Crystal; Symmetry; Case; Method; Remark; Result; experiment
monoclinic BaCO3; -; -; DFT-r2SCAN; -; formation energy -2.43 eV/atom; BaCO3 (witherite, Pnma): formation enthalpy = -1219 kJ/mol (298 K)
MgZnSi2O6; R3, rhombohedral; (0001) face; DFT-r2SCAN; -; surface energy 1.04 J/m2; -
MoTe2; P-62c, hexagonal; -; vdW-DF-cx; -; volume 26.1 Å³/atom; MoTe2 (P63/mmc): volume = 24.96 Å³/atom (diffraction)
HgGaS2Cl; Cmc2_1, orthorhombic; (010) face; band alignment in G0W0 (on r²SCAN's bands); -; "ionisation energy by G0W0 at the most stable face 8.03 eV; electron affinity by G0W0 5.51 eV"; -
YSc3Zr10O26; P-1, triclinic; -; r²SCAN+rVV10; -; volume 11.5 Å³/atom; -
Th13O14Te12; P4/nmm, tetragonal; -; r²SCAN+rVV10; -; "shear modulus 51 GPa; Young's modulus 126 GPa"; -
CsNiRhGe2; I-4m2, tetragonal; -; DFT-r2SCAN; -; formation energy -0.35 eV/atom; -
Ba2Ni2Sn3Sb; Pmma; -; DFT-r2SCAN; -; volume 26.3 Å³/atom; -
La3Ga4ClF; R3m, rhombohedral; -; r²SCAN+rVV10; -; "mean surface energy of the equilibrium shape 0.70 J/m²; share of the equilibrium shape on its main form of face 52 %; flatness of the equilibrium shape 2.76; elongation of the equilibrium shape 1; sphericity of the equilibrium shape 0.79; formation energy of a 5 nm particle -1.465 eV per atom"; -
SmIr2Si2; I4/mmm; (001) surface, another cut; DFT-r2SCAN; -; work function 2.36 eV; -
CuAu-ordered GaAlAs2; P-4m2; (112) surface; DFT-r2SCAN; -; adsorption energy of whole NH3 in r2SCAN -1.58 eV; -
KSc5Hf2Se12; C2/m, monoclinic; -; r²SCAN+rVV10; -; bulk modulus 32 GPa; -
MgAl2SnN4; Pc, monoclinic; substitutional C impurity at the N site; r²SCAN+rVV10, against HSE06's band edges; -; "defect's donor level, below the conduction-band bottom 2.84 eV; dopant acceptor level above the valence-band top 2.06 eV; defect's deepest level, from the nearer band edge 1.46 eV"; -
Na2MgAl10O16F2; P3m1, trigonal; -; DFT-HSE06; -; calculated band gap 5.68 eV; -
PbVO3Cl; Pnma, orthorhombic; -; r²SCAN+rVV10; -; "shear modulus 22 GPa; Young's modulus 58 GPa"; -
Ge3As4O12; I-43d, cubic; -; DFT-r2SCAN; -; volume 15.2 Å³/atom; -
Lu3Y4Pd4; I4/mmm, tetragonal; -; DFT-r2SCAN; -; bulk modulus 71 GPa; -
SrSc2Se4; P2/m; -; HSEsol; -; formation energy -2.06 eV/atom; -
Cs2PtGe3; P6_3/mcm, hexagonal; nonmagnetic calculation; r²SCAN+rVV10; -; "density 5.82 g/cm³; cohesive energy 3.60 eV/atom"; -
BaPt2Sn; P63/mmc; -; DFT-r2SCAN; -; volume 25.9 Å³/atom; -
CaTiF5; C2/c, monoclinic; -; r²SCAN+U+rVV10; the magnetic order is undecided; magnetic moment 0.14 μB/atom; -
GaGeSb; P-3m1, trigonal; -; r²SCAN+rVV10; -; bulk modulus 58 GPa; -
Ta36InSi17C18; P-6m2, hexagonal; -; DFT-r2SCAN; -; density 12.22 g/cm³; -
Cs9AsTe3; P2/m, monoclinic; -; r²SCAN+rVV10; -; volume 52.5 Å³/atom; -
Ta4CrSi3; I4/mcm, tetragonal; -; DFT-r2SCAN; -; volume 15.1 Å³/atom; -
V2Re; P4_2/mnm, tetragonal; (001) face; DFT-r2SCAN; -; work function 4.21 eV; -
Lu2BiO2; I4/mmm, tetragonal; (001) face; DFT-r2SCAN; -; adsorption energy of whole H2 in r2SCAN -0.16 eV; -
CuAl2O4; P4_122, tetragonal; (001) face; r²SCAN+U; -; surface energy 1.47 J/m2; -
NiB; Pnma, orthorhombic; (001) face, nonmagnetic calculation; DFT-r2SCAN; -; work function 4.80 eV; -
Sn2GeN4; Fd-3m, cubic; (311) face; r²SCAN+rVV10; -; surface energy 1.91 J/m2; -
Li3La(CN2)3; R3c, rhombohedral; -; r²SCAN+U ΔSCF, scaled to measurement; -; estimated energy of Ce³⁺'s lowest 4f-5d absorption 3.23 eV; -
Ca3MoRe4O20; Cc, monoclinic; -; DFT-r2SCAN; -; "shear modulus 22 GPa; Young's modulus 56 GPa"; -